First-principles data

wurtzite ZnSe (P6_3mc) by GLLB-SC => electron effective mass 0.13 electron masses; vs experiment: ZnSe (zincblende, F-43m): electron mass = 0.14 m_e
CuAlIrRu (P3m1) by PBEsol => elastic Debye temperature 424.3 K
AgAl (P-6m2) by optB88-vdW => lowest optical phonon at the zone centre (negative if imaginary) 115.0 cm⁻¹
B2 GaRu, -1% biaxial strain in the (110) plane by PET-MAD-S 1.6 (machine-learned potential) => volume 13.3 Å³ per atom; vs experiment: unstrained GaRu (Pm-3m): volume = 13.64 Å³/atom (diffraction)
ordered Ba0.25Sr0.75F2 (Pm-3m) by PBEsol => formation energy -3.94 eV per atom
HfNbC2 (P4/mmm) by PET-MAD-S 1.6 (machine-learned potential) => bulk modulus 252 GPa
TaW2C3 (P-6m2) by SevenNet-0 (machine-learned potential) (remark: without LO-TO splitting) => highest zone-center phonon 646 cm⁻¹
ZnCa2N2 (I4/mmm), +0.8% biaxial strain in the (001) plane by GLLB-SC => calculated smallest direct gap 2.528 eV; vs experiment: unstrained ZnCa2N2 (crystalline ZnCa2N2, I4/mmm): smallest direct gap = 1.9 eV (powder)
w-BN, at 9 GPa by PBEsol => calculated band gap 4.90 eV; vs experiment: BN (hexagonal, P63/mmc) at ambient pressure: band gap = 6.0 eV (direct)
tetragonal YC2 (I4/mmm), -1% uniaxial strain along [001] by PET-OMat-S (machine-learned potential) => lowest optical phonon at the zone centre (negative if imaginary) 314.0 cm⁻¹
otavite (CdCO3) (R-3c), +1.5% uniaxial strain along [0001] by PBEsol (remark: without LO-TO splitting) => highest zone-center phonon 1386 cm⁻¹; vs experiment: unstrained CdCO3 (R-3c): highest zone-centre phonon = 1393 cm⁻¹ (powder, Raman at ambient conditions)
AlGa2InAs4 (P-4m2) by PBE+D3 => hole mass (harmonic mean over directions) 0.068 m_e